Al₂CuMg (Cmcm, no. 63), compare: elements; PBEsol; volume in PBEsol: 16.17 Å³ per atom; formation energy in PBEsol: -0.183 eV per atom [expt.: volume = 16.55 Å³/atom (diffraction), formation enthalpy = -63.3 kJ/mol]
CsI (P6₃/mmc, no. 194); PBE; volume: 74.8 Å³ per atom [expt.: CsI (Pm-3m): volume = 47.62 Å³/atom (diffraction)]
Al₂MnTe₄ (P4̄2m, no. 111); HSE06; narrowing of the HSE06 gap on aligning the spins: 0.31 eV; HSE06 gap with parallel spins: 1.56 eV
VRhO₄ (Pmmn, no. 59); HSE06 with spin-orbit coupling; calculated band gap: 0.98 eV